Calculated properties

Within r²SCAN, LuInSe2 (R3m) (-0.5% biaxial strain in the (0001) plane) is found to have a mean atomic volume of 27 Å^3/atom.
Within GGA-PBEsol, Li$_2$LaInO$_4$ (No. 121) is found to have a mean atomic volume of 12 Å^3/atom.
Within PET-OMat-S+D3(BJ) (machine-learned potential), MgScNO (No. 123) (at a pressure of 12 GPa) is found to have a mean atomic volume of 10 Å^3/atom.
Within GGA-PBEsol, Ru$_5$PdSi$_4$ (No. 123) is found to have a mean atomic volume of 13 Å^3/atom.
Within optB86b-vdW, LuInV2O8 (I-4) is found to have a mean atomic volume of 11 Å^3/atom.
Ti$_4$ZnCoN$_2$ (No. 38) ((010) plane strained biaxially by -2.4%) was studied in r²SCAN, where its mean atomic volume equals 12 Å^3/atom.
rock-salt SnTe (Fm-3m) (-0.75% uniaxial strain along [001]) was studied in DFT-LDA, where its mean atomic volume equals 31 Å^3/atom. Experiment gives unstrained SnTe (Fm-3m) a volume of 31.45 Å³/atom (diffraction).
cinnabar CdTe (No. 152) was studied in GGA-PBEsol, where its mean atomic volume equals 30 Å^3/atom. As measured, CdTe (F-43m) has a volume of 34.01 Å³/atom (diffraction).
Within r2SCAN+rVV10, Ni2GeO4 (Fd-3m) (at 8 GPa) is found to have a mean atomic volume of 10 Å^3/atom.
Within HSE, Au2Al (P21/m) is found to have a mean atomic volume of 17 Å^3/atom.
Within HSE, MgGe$_2$S$_2$Se (No. 71) is found to have a mean atomic volume of 20 Å^3/atom.
L11 PtPd (R-3m) was studied in GGA-PBEsol, where its mean atomic volume equals 15 Å^3/atom.
Within MACE-MPA-0 (machine-learned potential), NbMoPtAl$_5$ (No. 25) is found to have a mean atomic volume of 15 Å^3/atom.
Within DFT-LDA, chalcopyrite MgSiAs$_2$ (No. 122) ((001) plane strained biaxially by +3%) is found to have a mean atomic volume of 23 Å^3/atom.
Within GGA-PBEsol, AlSb (No. 136) is found to have a mean atomic volume of 31 Å^3/atom. Experimentally, AlSb (F-43m) has a volume of 28.86 Å³/atom (diffraction).
cubic ZrC was studied in DFT-LDA, where its mean atomic volume equals 13 Å^3/atom. As measured, ZrC (Fm-3m) has a volume of 12.98 Å³/atom (298 K, diffraction).
Sc2ZnO4 (R3m) was studied in r²SCAN, where its mean atomic volume equals 12 Å^3/atom.
Within MACE-MPA-0 (machine-learned potential), Rb$_2$PdSe$_2$ (No. 71) is found to have a mean atomic volume of 31 Å^3/atom.
Nb$_3$Ru$_6$In$_2$Ga (No. 71) was studied in GGA-PBEsol, where its mean atomic volume equals 15 Å^3/atom.
LaPtGa$_2$Al (No. 44) was studied in BEEF-vdW, where its mean atomic volume equals 21 Å^3/atom.
C$_6$N$_6$O$_3$ (No. 176) (at a pressure of 2 GPa) was studied in r2SCAN+D3(BJ), where its mean atomic volume equals 12 Å^3/atom.
Li$_2$CrOBr$_5$ (No. 8) was studied in PET-OMat-S (machine-learned potential), where its mean atomic volume equals 29 Å^3/atom.
Within r2SCAN+D4, CaO$_2$ (No. 15) (+1% [010] uniaxial strain) is found to have a mean atomic volume of 12 Å^3/atom.
CaHfO$_3$ (No. 63) was studied in MACE-MPA-0 (machine-learned potential), where its mean atomic volume equals 13 Å^3/atom.